{"formula": "Ge2Sb2SeTe4", "sg": "Cm", "xc": "DFT (LDA)", "E_f [eV per atom]": -0.05}
{"formula": "Ga₂Co₃Ni₂Fe₃", "sg": "P4mm, No. 99", "xc": "RPBE", "remark": "doubtful: it includes the strain energy of another functional's geometry", "E_f [eV per atom]": -0.14}
{"formula": "PbRu₄Si₃", "sg": "R3, No. 146", "xc": "BLYP", "E_f [eV per atom]": -0.02}
{"formula": "TaMoN2", "sg": "P-3m1", "xc": "DFT-PBE", "remark": "doubtful: it includes the strain energy of another functional's geometry", "E_f [eV per atom]": -0.65}
{"formula": "MoNaO₃", "sg": "Pm3̄m, No. 221", "xc": "DFT-PBE", "remark": "doubtful: it includes the strain energy of another functional's geometry", "E_f [eV per atom]": -2.01}
{"formula": "IrBC", "sg": "P6₃mc, No. 186", "xc": "DFT-PBE", "E_f [eV per atom]": 0.32}
{"formula": "L12 Rh₃Nb", "xc": "DFT-PBEsol", "E_f [eV per atom]": -0.55}
{"formula": "YInGa2O6", "sg": "R3", "xc": "MACE-MPA-0 (machine-learned potential)", "E_f [eV per atom]": -2.30}
{"formula": "O3-type NaCrS2", "sg": "R-3m", "xc": "DFT-PBE", "E_f [eV per atom]": -0.95}
{"formula": "Al₂LiNaSe₄", "sg": "C222₁, No. 20", "xc": "PBE+D3", "remark": "doubtful: it includes the strain energy of another functional's geometry", "E_f [eV per atom]": -1.06}
{"formula": "3R-MoSSe", "sg": "R3m, No. 160", "xc": "PW91", "remark": "doubtful: it includes the strain energy of another functional's geometry", "E_f [eV per atom]": -0.77}
{"formula": "FePdNiPt", "sg": "P4/mmm", "xc": "rSCAN", "remark": "doubtful: it includes the strain energy of another functional's geometry", "E_f [eV per atom]": -0.16}
{"formula": "Ti₄HfN₅", "sg": "R3̄m, No. 166", "xc": "PET-OMAD-S (machine-learned potential)", "E_f [eV per atom]": -1.94}
{"formula": "MgSiN2", "sg": "P-6m2", "xc": "revTPSS", "remark": "doubtful: it includes the strain energy of another functional's geometry", "E_f [eV per atom]": 0.46}
{"formula": "antiperovskite Li3OF", "sg": "Pm-3m", "xc": "DFT-PBEsol", "E_f [eV per atom]": -2.13}
{"formula": "Al₂NP", "sg": "P3m1, No. 156", "xc": "r2SCAN+D3(BJ)", "remark": "doubtful: it includes the strain energy of another functional's geometry", "E_f [eV per atom]": -0.82}
{"formula": "YLa₃C", "sg": "Pm3̄m, No. 221", "xc": "PET-MAD-S 1.6 (machine-learned potential)", "E_f [eV per atom]": -0.02}
{"formula": "Ta2Nb2AsP3", "sg": "C2", "xc": "DFT-PBEsol", "E_f [eV per atom]": -0.96}
{"formula": "Cu2SnS3", "sg": "Cc", "xc": "DFT-PBE", "E_f [eV per atom]": -0.33, "experimental value": "formation enthalpy = -264 kJ/mol (from its formation enthalpy from sulphides)"}
{"formula": "TaTiBa₂O₆", "sg": "P4/mmm, No. 123", "xc": "DFT-PBE", "E_f [eV per atom]": -3.05}
{"formula": "SnGeSi₄O₁₂", "sg": "C2, No. 5", "xc": "SevenNet-0 (machine-learned potential)", "E_f [eV per atom]": -2.38}
{"formula": "cubic germanium monosulfide", "sg": "Fm3̄m, No. 225", "xc": "PET-OMAD-S (machine-learned potential)", "E_f [eV per atom]": -0.28, "experimental value": "GeS (Pnma): formation enthalpy = -69 kJ/mol (298 K)"}
{"formula": "ZrTaC", "sg": "R3m", "xc": "MS2", "remark": "doubtful: it includes the strain energy of another functional's geometry", "E_f [eV per atom]": -0.54}
{"formula": "TaCsTe₃", "sg": "P6₃/mmc, No. 194", "xc": "DFT-r2SCAN", "E_f [eV per atom]": -0.75}